4H-zinc sulfide (P6$_{3}$mc, No. 186); DFT-PBE (remark: without LO-TO splitting); highest phonon wavenumber at q = 0 (without LO–TO splitting) 325 cm^-1; vs experimental value: ZnS (F-43m): highest zone-centre phonon = 278 cm⁻¹ (at 16 K, by Raman scattering)